First-principles data

cubic perovskite CaMoO3 [Pm-3m], at 6 GPa by GGA-PBE -> density of states N(E) averaged over approximately EF ± 0.2 eV 0.353 states/eV per atom
GaCaLi [P-6m2, #187] by r2SCAN+SOC -> formation enthalpy -0.29 eV/atom
Ta3Se4S2, nanosheet by GGA-PBEsol -> density of states N(E) averaged over approximately EF ± 0.2 eV 0.509 states/eV per atom
VCoSe4 [Cmmm, #65] by LDA -> cell volume per atom 18.1 A^3/atom
Cu2BaGeO4 [P-3m1] by GGA-PBE -> density of states N(E) averaged over approximately EF ± 0.2 eV 0.652 states/eV per atom, spin polarisation near the Fermi level -52.09 %, maximum local spin moment 0.136 Bohr magnetons
TaSiC2 [R3m] by GGA-PBE -> cell volume per atom 12.4 A^3/atom
AlGaN2 [P3m1, #156], uniaxially strained by -1% along [0001] by SevenNet-l3i5+D3(BJ) (machine-learned potential) -> cell volume per atom 10.9 A^3/atom
NbTa2CN2 [Imm2, #44] by vdW-DF-C09 (remark: doubtful: it includes the strain energy of another functional's geometry) -> formation enthalpy -1.20 eV/atom
α-quartz silica [P3221, #154] by r²SCAN (remark: doubtful: it includes the strain energy of another functional's geometry) -> energy difference ΔE with respect to the C2/c phase -9.43 meV atom⁻¹
TiSi3O8 [C2/m, #12], biaxial ε∥ = +1.5%, (010) plane by GGA-PBE -> first-shell Ti bond distance (max.) 2.019 Å, strain along the (010) plane normal -0.833 %
palladium ditelluride (PdTe2) [Pa-3, #205] by MACE-MPA-0 (machine-learned potential) (remark: doubtful: it includes the strain energy of another functional's geometry) -> formation enthalpy -0.33 eV/atom [lab value: PdTe2 (P-3m1): formation enthalpy = -75.75 kJ/mol (298.15 K, solution calorimetry)]
GeSi2N4 [Pm, #6], uniaxially strained by +1.5% along [010] by HSE06@PBE -> calculated Eg (direct) 5.208 eV
B3PAs2 [Imm2, #44] by GFN1-xTB (tight binding) -> minimum optical phonon frequency ω_min at the Γ point (imaginary modes negative) 171.6 cm⁻¹
MoZrHf2O8 [Amm2, #38] by LDA (remark: doubtful: it includes the strain energy of another functional's geometry) -> formation enthalpy -3.35 eV/atom
Al2GaInN4 [P-42m, #111], biaxial ε∥ = -0.5%, (001) plane by r2SCAN+D3(BJ) -> calculated band-gap energy 2.45 eV
hcp iron, biaxial ε∥ = +1%, (0001) plane by GGA-PBEsol -> cell volume per atom 9.9 A^3/atom [lab value: unstrained Fe (Im-3m): volume = 11.64 Å³/atom (10 K, diffraction)]